Computed values

palladium platinum arsenide (PdPt3As8) [R-3, #148] | PET-OMAD-S (machine-learned potential) | formation enthalpy -0.5 eV per atom
HfZr7Si4 [Amm2] | DFT-PBEsol | formation enthalpy -0.8 eV per atom
tetragonal lead(II) titanate [P4mm, #99], -3.6% uniaxial strain parallel to [100] | AM05 | strain energy 6.225 meV per atom | uniaxial stress (tension positive) -3.495 GPa
Ca4PCl5 [C2/m, #12] | DFT-PBEsol | volume per atom 27 A^3/atom
Mg2Sb2Se3SI2 [Cm, #8] | DFT-PBEsol (remark: doubtful) | hole conductivity effective mass (directional harmonic mean) 0.693 m_e
Zr3GeO8 [I-42m], +2% biaxial strain in the (110) plane | DFT-r2SCAN | volume per atom 11 A^3/atom; vs experiment: unstrained Zr3GeO8 (I-42m): volume = 10.91 Å³/atom (diffraction)
AcCsSeS [P2/m, #10] | r²SCAN+D3(BJ)-ATM | volume per atom 36 A^3/atom
lanthanum zinc silicide (LaZn4Si3) [P4/mmm, #123] | PET-OMat-S (machine-learned potential) | bulk modulus B 78 GPa
NaBiSe2 [R-3m], on the lattice of NaErSe2 | DFT-PBEsol (remark: without LO-TO splitting) | ω_max(Γ) 181 cm^-1
β-elemental tin [I4_1/amd, #141], biaxially strained by +1.6% in the (100) plane, cell otherwise fixed | DFT-HSE06 | N(E) within ~0.2 eV of E_F 0.429 states/eV per atom | average band velocity magnitude at E_F 14.04 10⁵ m/s | strain energy 5.185 meV per atom | average in-plane stress (tensile positive) 1.711 GPa
PbO2 [C2/m], +3% uniaxial strain along [010] | DFT-r2SCAN | longest Pb–neighbour distance in the first coordination sphere 2.224 Å | average lateral strain -1.510 %
In2YCsBr5Cl [P1, #1] | DFT-HSE06 | volume per atom 42 A^3/atom
niobium ruthenium nitride (NbRuN2) [Pmc2_1, #26] | r²SCAN+D3(BJ)+SOC | N(E) within ~0.2 eV of E_F 0.409 states/eV per atom
delta-Ni2Al3, -2% uniaxial strain parallel to [11-20] | DFT-HSE06 | computed E_g 0.0 eV
SbP3 [R3, #146] | DFT-HSE06 | computed E_g 1.4 eV
Sn2Zn2Sb3P [C2, #5] | DFT-HSE06 | computed E_g 0.6 eV
lithium hydroselenide [Cc, #9], +1.6% uniaxial strain parallel to [001] | DFT-HSE06 | computed minimum direct band gap 3.875 eV | strain energy 0.379 meV per atom | uniaxial stress (tension positive) 0.412 GPa
Hg4SiGe3Te4 [P3m1, #156], under biaxial strain of -0.75% in the (0001) plane | DFT-PBEsol | N(E) within ~0.4 eV of E_F 0.320 states/eV per atom | strain energy 0.580 meV per atom | average in-plane stress (tensile positive) -0.407 GPa
sodium lithium sulfide (NaLiS) [P4/nmm, #129] | PET-OMAD-S (machine-learned potential) (remark: without LO-TO splitting) | ω_max(Γ) 445 cm^-1
CoPt3O6 [Cmmm], at 8 GPa | SevenNet-0 (machine-learned potential) (remark: not the ground state) | volume per atom 11 A^3/atom
InGa2As2Sb [Cm] | DFT-r2SCAN | volume per atom 27 A^3/atom
Ag2KPSe4 [I-42m, #121] | SevenNet-l3i5 (machine-learned potential) | minimum optical phonon frequency ω_min at the Γ point (imaginary modes negative) 18.65 cm^-1
SbRh3 [Pm-3m, #221], under biaxial strain of +1.2% in the (001) plane | DFT (LDA) | minimum optical phonon frequency ω_min at the Γ point (imaginary modes negative) 115.8 cm^-1
indium gallium phosphide (InGa6P7) [I-4m2, #119], in the unit cell of InGa6As7 | DFT-HSE06 | computed E_g 1.5 eV
chalcopyrite magnesium silicon nitride [I-42d, #122], 5 GPa | DFT-r2SCAN | volume per atom 10 A^3/atom
CaLaLuZn intermetallic [I4/mmm, #139] | BEEF-vdW | formation enthalpy -0.1 eV per atom
Ac2SrS2H4 [I4/mmm, #139] | DFT-HSE06 | volume per atom 19 A^3/atom
cobalt aluminum germanide (Co2AlGe2) [P-3m1, #164], under biaxial strain of +1% in the (0001) plane | PET-OMat-S (machine-learned potential) | strain energy 2.017 meV per atom | average in-plane stress (tensile positive) 2.316 GPa
ordered AlP0.5Sb0.5 [Pmc2_1, #26], under biaxial strain of +0.5% in the (001) plane | DFT-r2SCAN (remark: without LO-TO splitting) | ω_max(Γ) 418 cm^-1
MoCu2 intermetallic [I4/mmm, #139] | SevenNet-0 (machine-learned potential) | minimum optical phonon frequency ω_min at the Γ point (imaginary modes negative) 114.1 cm^-1
TiAg2 intermetallic [P6/mmm, #191] | DFT-PBEsol | formation enthalpy 0.0 eV per atom
yttrium zirconium boride (YZrB4) [P6/mmm, #191], superlattice, 1/1 stacking | HSE12s | volume per atom 11 A^3/atom